Computed values

When orthorhombic ZnCl2 (zinc dichloride) [Pna2_1, no. 33] is calculated with SevenNet-l3i5 (machine-learned potential) (remark: doubtful: it relaxed to a cell whose proportions differ from the given one's by over 8%), the volume is 29.8 Å³/atom. In the lab, ZnCl2 (P21/c) shows a volume of 25.33 Å³/atom (diffraction). We ran MACE-MPA-0 (machine-learned potential) on monoclinic YNbO4 (yttrium niobate) [P2/c, no. 13] and found that its volume is 12.7 Å³/atom. When YNbO4 (C2/c) is measured, the volume is 12.36 Å³/atom (diffraction). We ran DFT-PBE on orthorhombic ordered Al0.25Ga0.75P0.75As0.25 [Amm2, no. 38] and found that its volume is 21.8 Å³/atom. We ran vdW-DF-cx on NbCrN [P4/nmm] and found that its volume is 11.0 Å³/atom. Experiment gives NbCrN (P4/nmm) a volume of 11.36 Å³/atom (diffraction). We ran DFT-PBE on rhombohedral PtFe intermetallic [R-3m, no. 166] and found that its volume is 14.1 Å³/atom. As measured, PtFe (P4/mmm) has a volume of 13.70 Å³/atom (diffraction). When tetragonal beryllium zinc sulfide BeZnS2 [P-4m2, no. 115] is calculated with PBE+U, the volume is 17.2 Å³/atom. When D03 TaW3 is calculated with PET-OMAD-S (machine-learned potential), the volume is 16.1 Å³/atom. We ran PET-OMat-S (machine-learned potential) on orthorhombic PtNiAl2 intermetallic [Pmn2_1, no. 31] and found that its volume is 14.0 Å³/atom. When monoclinic iron cobalt nickel boride Fe6CoNiB8 [Pm, no. 6] is calculated with DFT-PBEsol, the volume is 7.7 Å³/atom. We ran PBE+D3(BJ) on orthorhombic ordered SnS1.5Se0.5 [Pmc2_1, no. 26] and found that its volume is 23.4 Å³/atom. We ran SevenNet-l3i5 (machine-learned potential) on HfO2 [Pca21] and found that its volume is 11.3 Å³/atom. Experiment gives HfO2 (P21/c) a volume of 11.53 Å³/atom (diffraction). We ran PET-MAD-S 1.6 (machine-learned potential) on MgZnO2 [P3m1] and found that its volume is 11.8 Å³/atom.